| Formula | Symmetry | Case | Functional | Remark | Result | measured |
|---|---|---|---|---|---|---|
| trigonal Co₂Ga₂Sn | P3̄m1, no. 164 | - | HSE06 hybrid DFT | - | atomic volume 14.6 Å³/atom | - |
| C6H4S4 | P21/c | - | r2SCAN+D3(BJ) | - | d_min(S–first shell) 1.736 Å; maximum first-shell S–neighbour separation r_max 1.755 Å | - |
| tetragonal AgInTe₂ | I4̄2d, no. 122 | - | PBEsol+D3 | - | ΔEf -0.20 eV/atom | formation enthalpy = -123 kJ/mol |
| trigonal TaW₃Se₇Te | P3m1, no. 156 | - | rev-vdW-DF2 | - | electronic DOS in a window of about ±0.4 eV centered on the Fermi energy 0.272 states/eV per atom | - |
| 3R-CaGe₂ | - | - | GGA-PBEsol | - | Debye temperature from elastic constants 351.6 K | - |
| In2BSbAs2 | Imm2 | +1% uniaxial strain along [100] | r2SCAN meta-GGA | - | electronic DOS in a window of about ±0.2 eV centered on the Fermi energy 0.104 states/eV per atom; energy difference ΔE with respect to the unstrained lattice 0.531 meV per atom; tension-positive uniaxial stress 0.770 GPa | - |
| orthorhombic Ti₃Zn₅ | Pmmm, no. 47 | - | r2SCAN meta-GGA | - | net magnetic moment μ 0.28 μB/atom | - |
| hexagonal MoCo₃B₂ | P6/mmm, no. 191 | constrained to the NbCo₃B₂ lattice | TASK | doubtful | net magnetic moment μ 0.26 μB/atom | - |
| rhombohedral Au₄B | R3̄m, no. 166 | - | GGA-PBEsol | - | ΔEf 0.27 eV/atom | - |
| C6H12N2O8 | P-1 | at 2 GPa | HSE06+D3 | - | atomic volume 7.9 Å³/atom | C6H12N2O8 (P-1) at ambient pressure: volume = 8.99 Å³/atom (120 K, diffraction) |
| orthorhombic Mo₄Ge₃Sn | Amm2, no. 38 | P = 1 GPa | OFR2 | - | atomic volume 19.8 Å³/atom | - |
| BaAgBr6 | R-3m | - | r2SCAN meta-GGA | - | mass density 4.755 g cm⁻³; mean nearest-neighbour (NN) spacing 2.718 Å; lattice parameter a 10.39 Å; lattice constant c 8.123 Å; mean first-shell distance at the Br site 2.632 Å | - |
| 1T-TaS₂ | - | - | rev-vdW-DF2 | - | atomic volume 19.1 Å³/atom | TaS2 (Fmm2): volume = 35.06 Å³/atom (diffraction) |
| orthorhombic Gd₃AsO₇ | C222₁, no. 20 | - | r2SCAN meta-GGA | - | net magnetic moment μ 1.91 μB/atom | - |
| tetragonal Ti₅Fe₄Au | P4/mmm, no. 123 | - | GGA-PBEsol | - | min. optical phonon freq. at Γ (imag. as negative) 47.30 cm^-1 | - |
| orthorhombic La₄NiO₈ | Cmmm, no. 65 | uniaxial [001] strain of +1% | GGA-PBEsol | - | energy difference ΔE with respect to the unstrained lattice 0.524 meV per atom; tension-positive uniaxial stress 1.345 GPa | - |
| cubic ScMnPd₄ | F4̄3m, no. 216 | - | GGA-PBEsol | - | net magnetic moment μ 0.79 μB/atom | - |
| rhombohedral Zn₅S₃Se₂ | R3m, no. 160 | uniaxial [0001] strain of -2.25% | GGA-PBEsol | - | electron effective mass m* 0.14 m0 | - |
| monoclinic Ti₂Se₃ | P2₁/m, no. 11 | - | GGA-PBEsol | - | theoretical VBM–CBM gap 0.00 eV | - |
| trigonal HgMg₂S₂Te | P3m1, no. 156 | - | r2SCAN meta-GGA | - | atomic volume 26.9 Å³/atom | - |
| hexagonal Te₂Se | P6₃mc, no. 186 | uniaxial [0001] strain of -1.5% | MACE-MPA-0+D3(BJ) (machine-learned potential) | doubtful: it relaxed to a cell whose proportions differ from the given one's by over 8% | atomic volume 28.5 Å³/atom | - |
| orthorhombic PbS₂ | Pnma, no. 62 | - | MACE-MPA-0 (machine-learned potential) | doubtful: it relaxed to a cell whose proportions differ from the given one's by over 8% | ΔEf -0.27 eV/atom | - |
| orthorhombic Y₂ScGaN₄ | Pmmm, no. 47 | - | HSE06 hybrid DFT | - | mass density 5.700 g cm⁻³; mean nearest-neighbour (NN) spacing 2.322 Å | - |
| monoclinic ZrS₃ | P2₁/m, no. 11 | - | GFN1-xTB (tight binding) | doubtful: it relaxed to a cell whose proportions differ from the given one's by over 8% | directional harmonic mean hole mass ⟨1/mh*⟩⁻¹ 1.386 m0 | hole mass = 0.49 m_e (along a, nano-ARPES) |
| tetragonal Pb₂SnTi₃O₉ | P4/mmm, no. 123 | - | MACE-MPA-0 (machine-learned potential) | - | atomic volume 12.5 Å³/atom | - |
| monoclinic C₈H₄I₂O₂ | C2/c, no. 15 | constrained to the C₈H₄Br₂O₂ lattice | OFR2 | - | theoretical direct gap Eg,dir 3.331 eV | - |
| SrP3 | C2/m | at 3 GPa | GGA-PBEsol | - | atomic volume 20.1 Å³/atom | - |
| trigonal HgZn₃S₄ | P3m1, no. 156 | - | MN12-SX | - | theoretical direct gap Eg,dir 1.761 eV; directional harmonic mean hole mass ⟨1/mh*⟩⁻¹ 0.532 m0 | - |
| rhombohedral PdCo₃GeSi₃ | R3, no. 146 | - | r2SCAN meta-GGA | - | electronic DOS in a window of about ±0.2 eV centered on the Fermi energy 0.424 states/eV per atom | - |
| orthorhombic IrCo₃Ni | Imm2, no. 44 | - | GGA-PBEsol | - | ΔEf 0.04 eV/atom | - |
| tetragonal Ge₅Se₄Te | I4/mmm, no. 139 | - | GGA-PBEsol | doubtful: so small a gap may close between the k-points | theoretical VBM–CBM gap 0.03 eV | - |
| hexagonal Hf₄GaC₃ | P6₃/mmc, no. 194 | - | OFR2 | doubtful: it includes the strain energy of another functional's geometry | ΔEf -1.03 eV/atom | - |